DFT results

Calculations on Ni2Ga2Si (P-3m1) with HSE (remark: without LO-TO splitting) yield a highest zone-center phonon of 328 cm-1.

Calculations on K2CdSnS4 (I-4, tetragonal) with optB88-vdW (remark: without LO-TO splitting) yield a highest zone-center phonon of 324 cm-1.

Calculations on LiAsN2 (I-42d, tetragonal) with PET-MAD-S 1.6 (machine-learned potential) (remark: without LO-TO splitting) yield a highest zone-center phonon of 841 cm-1.

Calculations on BaLaIr (P3m1) with r²SCAN (remark: without LO-TO splitting) yield a highest zone-center phonon of 128 cm-1.

With MACE-MPA-0 (machine-learned potential), we obtain for LaYCu2Al6 (Amm2, orthorhombic) (remark: without LO-TO splitting) a highest zone-center phonon of 344 cm-1.

With PET-OMat-S (machine-learned potential), we obtain for CaCo3SnGe (P-6m2, hexagonal) (remark: without LO-TO splitting) a highest zone-center phonon of 298 cm-1.

With GGA-PBEsol, we obtain for ordered PtTa0.75Nb0.25 (I4/mmm, tetragonal) (remark: without LO-TO splitting) a highest zone-center phonon of 235 cm-1.

Calculations on MgCd4Se5 (R3m) (+2.4% biaxial strain in the (0001) plane) with r²SCAN (remark: without LO-TO splitting) yield a highest zone-center phonon of 293 cm-1.

In experiments on InTaO4 (P2/c), the highest zone-centre phonon is 829 cm⁻¹ (powder, Raman scattering). With DFT-LDA, we obtain for InTaO4 (F-43m, cubic) (remark: without LO-TO splitting) a highest zone-center phonon of 1021 cm-1.

With GGA-PBEsol, we obtain for Ag4LiI5 (R-3m, rhombohedral) (remark: without LO-TO splitting) a highest zone-center phonon of 258 cm-1.

Experimentally, unstrained CuGaS2 (chalcopyrite, I-42d) has a highest zone-centre phonon of 372 cm⁻¹ (Raman spectroscopy). With HISS+SOC, we obtain for chalcopyrite CuGaS2 (-3% strain along [110], no Poisson relaxation) (remark: without LO-TO splitting) a highest zone-center phonon of 397 cm-1.

With SevenNet-0 (machine-learned potential), we obtain for TiNbGa2As2 (P4mm) (remark: without LO-TO splitting) a highest zone-center phonon of 282 cm-1.

With GGA-PBEsol, we obtain for MgScPt (I4mm) (remark: without LO-TO splitting) a highest zone-center phonon of 334 cm-1.

Calculations on SrN3Cl (P21/m) with GGA-PBEsol (remark: without LO-TO splitting) yield a highest zone-center phonon of 2152 cm-1.

With r²SCAN, we obtain for In3BAs4 (Pmm2, orthorhombic) (remark: without LO-TO splitting) a highest zone-center phonon of 564 cm-1.

Calculations on AgF2H (P63/mmc, hexagonal) with GGA-PBEsol (remark: without LO-TO splitting) yield a highest zone-center phonon of 2129 cm-1.